Calculated properties

rVV10 run on orthorhombic SbSeI (Pnma) finished: atomic volume = 33.2 Å^3/atom [lab value: volume 31.15 Å³/atom (diffraction)]